Simulation summary

Au6AgPd (space group Cmmm) by PET-MAD-S 1.6 (machine-learned potential) -> B0 120 GPa
Mo2Ru (space group #227) by r²SCAN -> E_f 0.35 eV/atom
Cu2ZnGeTe4 (space group I-4), -1% biaxial strain in the (001) plane by r2SCAN+D3(BJ)-ATM+SOC -> calculated Eg 0.00 eV
SiS2 (space group #20) by GW (G₀W₀@PBEsol) -> calculated Eg 4.04 eV
RbInSe (space group #63) by GGA-PBEsol -> calculated Eg 0.00 eV
La2PdCu (space group #123) by AM05 -> E_f -0.37 eV/atom
ZrTiRu (space group I4mm) by r²SCAN -> basal-plane resistivity due to electron-phonon scattering at room temperature 26.49 μΩ cm, phonon-limited resistivity along the c axis at room temperature 73.23 μΩ cm, electron-phonon coupling strength λ 0.586, electronic MFP λe (T = 300 K) 3.493 nm
WVSi2C4 (space group #156) by GGA-PBEsol -> near-Fermi-level density of states (DOS, window half-width ≈ 0.2 eV) 0.387 states/eV per atom, arithmetic mean of the Voigt and Reuss shear moduli 101.3 GPa, aggregate Young's modulus Y (VRH) 264.7 GPa, C11 399.9 GPa, C12 132.0 GPa, C13 129.1 GPa
In2Al4P3As3 (space group #156) by MACE-MPA-0 (machine-learned potential) -> wavenumber of the lowest-lying optical phonon at the Brillouin zone centre (negative if imaginary) 33.76 cm-1
In4NPAs2 (space group P3m1), +3% biaxial strain in the (10-10) plane by r²SCAN (remark: without LO-TO splitting) -> maximum zone-center phonon frequency (no LO-TO splitting) 478 cm-1
Rh2CdIn3 (space group #69) by MACE-MPA-0 (machine-learned potential) -> E_f -0.33 eV/atom
3R-MoS2 (space group #160), +2.4% [1-100]/[0001] shear strain by r2SCAN+D3(BJ) (remark: without LO-TO splitting) -> maximum zone-center phonon frequency (no LO-TO splitting) 471 cm-1 [experiment: unstrained MoS2 (P63/mmc): highest zone-centre phonon 470 cm⁻¹ (300 K, infrared reflectivity)]
ZrPdSn (space group #186) by PET-OMAD-S (machine-learned potential) -> arithmetic mean of the Voigt and Reuss shear moduli 47.59 GPa, aggregate Young's modulus Y (VRH) 125.2 GPa, total energy with respect to the F-43m structure 46.24 meV/atom, isotropic Poisson ratio (VRH) 0.316, aggregate compressional wave velocity VP 4.450 km/s, aggregate shear-wave velocity VS 2.309 km/s
Si3Ge2Sn (space group #119) by B3LYP -> calculated Eg (direct) 1.353 eV
CoB2 (space group #194), at the lattice parameters of RuB2 by GGA-PBEsol (remark: without LO-TO splitting) -> maximum zone-center phonon frequency (no LO-TO splitting) 614 cm-1
LuIn4GaN6 (space group #12) by HSE -> mean bond length between the Lu site and its 6 nearest neighbours 2.317 Å
1T-TaSe2 (space group #164), +1% uniaxial strain parallel to [1-100] by HSE06+D3(BJ) -> wavenumber of the lowest-lying optical phonon at the Brillouin zone centre (negative if imaginary) 163.4 cm-1
Si3Sn (space group C2/m) by BLYP -> mean atomic volume 25.2 Å³ per atom
Pd3In2S2 (space group #166) by PET-OMAD-S (machine-learned potential) -> C44 32.00 GPa, isotropic Poisson ratio (VRH) 0.327, aggregate compressional wave velocity VP 3.932 km/s, aggregate shear-wave velocity VS 1.992 km/s, Debye characteristic temperature from elastic data 252.0 K
ZrSn2GeO8 (space group #82) by GGA-PBEsol -> mean atomic volume 10.9 Å³ per atom
MnFeNi4Cu2N2 (space group I4/mmm) by GGA-PBEsol (remark: not the ground state) -> E_f -0.09 eV/atom
NiZnGaAl (space group #216) by GGA-PBEsol -> mean atomic volume 13.3 Å³ per atom
CoN (space group F-43m) by HISS (remark: without LO-TO splitting) -> maximum zone-center phonon frequency (no LO-TO splitting) 693 cm-1
Ti4N (space group #65) by HSE (remark: without LO-TO splitting) -> maximum zone-center phonon frequency (no LO-TO splitting) 605 cm-1